The point defect Sb(Bi) in Y4Bi3 [#220] (substituted fraction x = 1/12) was studied in r²SCAN+rVV10+SOC, where its electronic DOS in a window of about ±0.4 eV centered on the Fermi energy equals 0.926 states/eV per atom. The point defect Vac(Ir)^× in IrNi3Si2 [#26] (supercell size: 24 atoms, reference: pure elements) was studied in PBEsol, where its E_form equals 1.4 eV. A neutral Ba vacancy in Ba2YbBiO6 [R-3] (30-atom cell) was studied in HSE06, where its electronic DOS in a window of about ±0.4 eV centered on the Fermi energy equals 0.393 states/eV per atom. Ag substituting for Cu in AuCu3 [P63/mmc] (1 in 18) was studied in N12, where its electronic DOS in a window of about ±0.4 eV centered on the Fermi energy equals 0.303 states/eV per atom. BaCaAs2 [P-6m2] was studied in HSE06, where its V/N equals 32 Å^3/atom. Sr2SbSnP [P21/m] was studied in PBEsol, where its formation energy from the elements equals -0.8 eV/atom. Within r2SCAN, Sr3Ta2O8 [#166] is found to have a median optical transition energy E_med of 9.394 eV. The point defect Ag(Ru) (site 3 of 5) in Ru3Rh [#187] (with 2.78% silver) was studied in SCAN+rVV10, where its electronic DOS in a window of about ±0.4 eV centered on the Fermi energy equals 0.897 states/eV per atom. Within r2SCAN, the point defect Vac(O)^× (next to 2 Li, 1 Nb and 1 Ta) in Li2TaNbO6 [#25] (40 atoms/cell) is found to have a mean outward displacement of first-shell atoms from the defect site of 0.650 Å and a largest atomic shift in the host crystal of 1.384 Å. The (001) surface of PuB12 [Fm-3m] (7.4 Å film) was studied in PBEsol, where its mean NN distance equals 1.743 Å, its slab thickness between the outermost nuclei equals 5.968 Å and its shortest interatomic distance equals 1.633 Å. A two-dimensional crystal of MgI2 [#156] (2-layer) was studied in HSEsol, where its calculated minimum direct band gap equals 4.862 eV and its m_h* (harmonic average over directions) equals 0.656 m0. The point defect Pb(In) (site 1 of 2) in In2GaAl3P6 [#156] (substituted fraction x = 1/6) was studied in MS1, where its largest atomic spin magnetic moment equals 0.129 μ_B. The point defect N(i)^× in Ac2NOCl [#156] (30 atoms/cell) was studied in r2SCAN, where its calculated widest band gap in the vicinity of the Fermi level equals 0.560 eV and its calculated HOMO-LUMO energy gap ΔE_HL equals 0.474 eV. Within PBEsol, a two-dimensional crystal of FeNiTe is found to have an electronic DOS in a window of about ±0.4 eV centered on the Fermi energy of 0.732 states/eV per atom, a spin polarization P close to the Fermi level of -16.83 % and a largest atomic spin magnetic moment of 2.375 μ_B. A neutral Rb vacancy in RbLaS2 [R-3m] (28-atom cell) was studied in r²SCAN0, where its calculated widest band gap in the vicinity of the Fermi level equals 3.711 eV, its total spin moment per cell equals 1 μ_B and its largest atomic spin magnetic moment equals 0.072 μ_B. Experimentally, RbLaS2 (R-3m) has a band gap of 3.84 eV (doped, band edge in photoluminescence excitation). Within HSE06, Cl substituting for O (next to 6 Cd) in Cd4HgO5 [C2/m] (1 in 15) (remark: doubtful: it includes the strain energy of another functional's geometry) is found to have a ΔE_sub of 1.1 eV.